- beryllium selenide BeSe2 [Pa-3, no. 205]: r2SCAN computed bandgap energy 1.1 eV
- Mg4SiGe [R-3m]: r²SCAN0 computed direct band gap 2.104 eV
- NaAlPb2O6 [R3]: PBEsol lowest ω_opt(Γ) (< 0 if imaginary) 120.9 1/cm
- AsB2Sb [R3m, no. 160]: PET-OMAD-S (machine-learned potential) elastic constant C44 75.66 GPa, Poisson's ratio (Voigt–Reuss–Hill average) 0.207, Vickers hardness (empirical model) 12.47 GPa, vL (polycrystal) 6.222 km s⁻¹, aggregate shear-wave velocity VS 3.783 km s⁻¹, θD^el 496.9 K
- BrCl5N2Y4 [Cm, no. 8]: HSE06 E_f -2.3 eV/atom
- Ta3Mo5 intermetallic [P-4m2, no. 115]: MS0 (remark: doubtful: it includes the strain energy of another functional's geometry) E_f -0.1 eV/atom
- CuTlTe2 [I-42d], -1.5% biaxial strain in the (001) plane: PET-MAD-S 1.6 (machine-learned potential) energy relative to the unstrained structure 2.067 meV per atom, average in-plane stress (tensile positive) -0.682 GPa
- Ge2InO7Y [C2, no. 5], +2% (001) biaxial strain, out-of-plane dimension fixed: r2SCAN energy relative to the unstrained structure 10.14 meV per atom, average in-plane stress (tensile positive) 5.836 GPa
- cesium gold copper arsenide Cs4AuCuAs2 [C2/m, no. 12], ε_[100] = +1.5%, uniaxial: r2SCAN (remark: doubtful) mean electronic dielectric constant ε∞ 6.311, long-wavelength index of refraction (isotropic average) 2.512
- As2GeMgO8 [C2/m, no. 12], using the MgGeP2O8 cell parameters: DD-RSH-CAM computed bandgap energy 6.5 eV
- Ba2ScSbO6 [Fm-3m]: AK13 computed bandgap energy 3.9 eV; vs experiment: band gap 4.2 eV (powder, diffuse reflectance)
- Ba3MgCd2O6 [C2]: r2SCAN (remark: doubtful) hole eff. mass (directional harmonic avg.) 5.357 m0